Calculated properties

compound	space group	case	method	calculated band gap [eV]	measured
GaN	-	[11̄00] axis strained uniaxially by -2.4%	PBEsol+D3	1.88	unstrained GaN (wurtzite, P63mc): band gap 3.4 eV (at Γ)
hexagonal Sc₃In	-	-	OFR2	0.00	-
Ta₂NbCN₂	Pm, No. 6	+4.5% [100]/[010] shear strain	HSE06	0.00	-
Na₂Ga₂OSe₃	C2, No. 5	[010] axis strained uniaxially by +1%	HSE06	2.74	-
ordered PbSe₀.₆Te₀.₄	Immm, No. 71	-	N12-SX	0.86	-
SrCdO2	P3121	on the lattice of SrZnO2	M06-SX	3.42	-
PbB₂Se₂S₂	C2, No. 5	-	HSE06	2.90	-
orthorhombic SrCuO₂	-	under an applied pressure of 5 GPa	optB88-vdW	0.00	SrCuO2 (Cmcm): optical gap 1.42 eV (roughly, for light polarised along the Cu–O chains, at 300 K, by optical absorption and photoreflectance, on a single crystal)
NbCuAl	P4/nmm, No. 129	-	HISS	0.00	-
ordered In₀.₆₂₅Al₀.₃₇₅P	R3m, No. 160	-	HSE06	1.93	-
Al4CSO3	Cmc21	-	HSE06	5.21	-
FePt	Fddd, No. 70	-	HSE06	0.00	FePt (P4/mmm): band gap 0 eV (metallic, no gap)
Zr3RuCd2	P4/mmm	on the lattice of Ti3RuCd2	HSE06	0.00	-
MnSiO3	R-3	on the lattice of MnGeO3	PBEsol	2.18	-
L10 IrMn	P4/mmm	-	HSE06	0.00	-
CsTlGeCl₅Br	Imm2, No. 44	-	DD-RSH-CAM	4.33	-